Computed values

| crystal | space group | system | method | remark | result | measured |
|---|---|---|---|---|---|---|
| AlP | P4_2/mnm | - | PET-OMAD-S (machine-learned potential) | - | mean phonon thermal conductivity κ_ph at a temperature of 300 K 36.43 W/mK; κ_lat ⊥ c at 300 K 31.78 W/mK; c-axis phonon thermal conductivity κ_ph at T = 300 K 45.72 W/mK; isotopically pure lattice thermal conductivity κ_pure at 300 K, averaged over x, y and z 36.43 W/mK | AlP (cubic, F-43m): thermal conductivity 92 W/(m K); AlP (sphalerite, F-43m): thermal conductivity 92 W/(m K) (300 K); AlP (zincblende, F-43m): thermal conductivity 0.9 W/(cm K) |
| zinc blende ZnS | F-43m | -3% (111) biaxial strain | PET-MAD-S 1.6 (machine-learned potential) | - | mean phonon thermal conductivity κ_ph at a temperature of 300 K 46.78 W/mK; κ_lat ⊥ c at 300 K 43.00 W/mK; c-axis phonon thermal conductivity κ_ph at T = 300 K 54.35 W/mK; isotopically pure lattice thermal conductivity κ_pure at 300 K, averaged over x, y and z 56.01 W/mK | ZnS (cubic, F-43m): thermal conductivity 27 W/(m K) (single crystal, undoped); unstrained ZnS (cubic, F-43m): thermal conductivity 0.27 W/(cm K) (300 K) |
| cubic CdF2 | - | - | DFT-r2SCAN | doubtful: two programs disagree under PBEsol | mean phonon thermal conductivity κ_ph at a temperature of 300 K 4.537 W/mK; isotopically pure lattice thermal conductivity κ_pure at 300 K, averaged over x, y and z 4.550 W/mK | thermal conductivity 4.4 W/(m K) (300 K, steady-state longitudinal heat flow) |
| ordered AlP0.5As0.25Sb0.25 | R3m | +3% (0001) biaxial strain | PET-OMAD-S (machine-learned potential) | - | mean phonon thermal conductivity κ_ph at a temperature of 300 K 20.80 W/mK; κ_lat ⊥ c at 300 K 26.59 W/mK; isotopically pure lattice thermal conductivity κ_pure at 300 K, averaged over x, y and z 20.92 W/mK | - |
| β-Ca3N2 | - | - | PET-OMAD-S (machine-learned potential) | - | mean phonon thermal conductivity κ_ph at a temperature of 300 K 5.750 W/mK; κ_lat ⊥ c at 300 K 5.499 W/mK; c-axis phonon thermal conductivity κ_ph at T = 300 K 6.251 W/mK; isotopically pure lattice thermal conductivity κ_pure at 300 K, averaged over x, y and z 5.797 W/mK | - |
| Mg6GeO8 | Fm-3m | -1.5% (001) biaxial strain | PET-OMAD-S (machine-learned potential) | - | mean phonon thermal conductivity κ_ph at a temperature of 300 K 16.29 W/mK; κ_lat ⊥ c at 300 K 16.87 W/mK; c-axis phonon thermal conductivity κ_ph at T = 300 K 15.14 W/mK; isotopically pure lattice thermal conductivity κ_pure at 300 K, averaged over x, y and z 16.81 W/mK | - |
| InBN2 | P-4m2 | - | PET-OMat-S (machine-learned potential) | - | mean phonon thermal conductivity κ_ph at a temperature of 300 K 21.63 W/mK; κ_lat ⊥ c at 300 K 22.63 W/mK; c-axis phonon thermal conductivity κ_ph at T = 300 K 19.64 W/mK; isotopically pure lattice thermal conductivity κ_pure at 300 K, averaged over x, y and z 21.75 W/mK | - |
| half-Heusler ScAuSn | F-43m | - | DFT-PBEsol | - | mean phonon thermal conductivity κ_ph at a temperature of 300 K 11.31 W/mK; isotopically pure lattice thermal conductivity κ_pure at 300 K, averaged over x, y and z 11.42 W/mK | thermal conductivity 11 W/(m K) (polycrystal, 295 K, less the electrons' part, flash diffusivity with Dulong-Petit heat capacity) |